Calculated properties

[vdW-DF-cx] zinc-blende CdSe in F-43m, +1.6% biaxial strain in the (001) plane: calculated direct gap E_g,dir = 0.377 eV; vs observed: unstrained CdSe (sphalerite, F-43m): band gap 1.7 eV (300 K, direct)
[DFT-PBEsol] ZrTaC2 in P4/mmm: heat of formation = -0.81 eV/atom
[PET-MAD-S 1.6 (machine-learned potential)] Al2BAs3 in I-4m2, -1.5% biaxial strain in the (110) plane: total energy per atom referenced to zero strain = 4.499 meV per atom, avg. in-plane stress (+ = tension) = -2.409 GPa
[PET-OMAD-S (machine-learned potential)] zinc-blende BeTe, at 6 GPa: polycrystalline longitudinal sound velocity = 4.963 km/s, polycrystalline shear wave velocity = 2.733 km/s, elastic Debye temperature θ_D = 332.4 K
[DFT-r2SCAN] CsCl-type TiRu: electron-phonon coupling strength λ = 0.130, 300 K electron mean free path = 36.99 nm
[PET-MAD-S 1.6 (machine-learned potential)] Ga3N2As in P3m1: volume per atom = 14.6 A^3/atom
[DFT-PBEsol] NiAg3 in P-6m2: lowest zone-center optical phonon frequency (negative if imaginary) = 52.88 1/cm
[DFT-PBE] CaWO4 in I4_1/amd: volume per atom = 15.6 A^3/atom; vs observed: CaWO4 (I41/a): volume 13.03 Å³/atom (diffraction)
[DFT-r2SCAN] BaFBr in P4/nmm, on the lattice of BaFCl: calculated bandgap = 5.25 eV; vs observed: unstrained BaFBr (P4/nmm): band gap 8.3 eV (excitation spectrum threshold)
[PET-OMAD-S (machine-learned potential)] GaAlSb2 in I-42d: volume per atom = 28.8 A^3/atom
[PET-OMAD-S (machine-learned potential)] face-centered cubic Ir, at 8 GPa: polycrystalline longitudinal sound velocity = 5.838 km/s, polycrystalline shear wave velocity = 3.464 km/s, elastic Debye temperature θ_D = 476.5 K; vs observed: Ir (Fm-3m) at ambient pressure: Debye temperature 420 K (low-temperature value); Ir (fcc, Fm-3m) at ambient pressure: longitudinal speed of sound 5380 m/s, or 5.38 km/s (293 K), transverse speed of sound 3050 m/s
[DFT-r2SCAN] CoCuAl2 in Fm-3m: density of electronic states g(E) within roughly 0.2 eV on either side of the Fermi level = 0.509 states/eV per atom, average band velocity magnitude at E_F = 5.541 10⁵ m/s
[PET-MAD-S 1.6 (machine-learned potential)] TiNbC in R3m: C44 = 9.85 GPa, ν_VRH = 0.405
[PET-MAD-S 1.6+D3(BJ) (machine-learned potential)] TiSiC2 in R3m, -1% biaxial strain in the (0001) plane: lowest zone-center optical phonon frequency (negative if imaginary) = 192.1 1/cm, average lattice thermal conductivity at 300 K = 166.6 W/mK, κ_lat ⊥ c at 300 K = 189.1 W/mK, lattice thermal conductivity κ_L along c at 300 K = 121.8 W/mK, average κ_L at 300 K (isotopically pure) = 192.5 W/mK
[DFT-PBEsol] rock-salt TaC in Fm-3m, +1% biaxial strain in the (001) plane: ρ(300 K) = 16.8 μΩ-cm; vs observed: unstrained TaC (NaCl type, Fm-3m): resistivity 30 μΩ cm
[PET-OMat-S (machine-learned potential)] TiTaN2 in P-6m2: volume per atom = 10.2 A^3/atom
[DFT-r2SCAN] InGaAsSb in P4mm: volume per atom = 26.0 A^3/atom
[DFT-PBEsol] LiBO2 in I-42d, +1.5% biaxial strain in the (001) plane: polycrystalline shear wave velocity = 6.284 km/s, elastic Debye temperature θ_D = 1067 K
[DFT-PBEsol] LaRu2P2 in I4/mmm: K_0 = 125 GPa; vs observed: bulk modulus 105 GPa (ThCr2Si2-type tetragonal (uncollapsed), single crystal, high-pressure single-crystal x-ray diffraction)
[LAK] Sc3AlN4 in I4/mmm, -1% biaxial strain in the (001) plane: calculated bandgap = 0.98 eV
[DFT-PBEsol] φ-AgIn2, +1% biaxial strain in the (001) plane, other dimensions held: density of electronic states g(E) within roughly 0.2 eV on either side of the Fermi level = 0.407 states/eV per atom, orientationally averaged unscreened plasma frequency = 8.023 eV, Drude plasma frequency for light polarized in the basal plane = 8.122 eV, intraband plasma energy for polarisation parallel to the c axis = 7.821 eV, ρ × λ (directional average) = 9.559 10⁻¹⁶ Ω m², ρ_0λ within the basal plane = 9.496 10⁻¹⁶ Ω m²
[DFT-PBEsol] WMo3 in P4/mmm: ρ(300 K) = 6.2 μΩ-cm
[PW91] YGaN2 in P-4m2, +0.75% biaxial strain in the (110) plane: electron effective mass m* = 0.22 m_0
[DFT (LDA)] tetragonal LaVO4: volume per atom = 14.5 A^3/atom; vs observed: LaVO4 (P21/c): volume 13.90 Å³/atom (293 K, diffraction)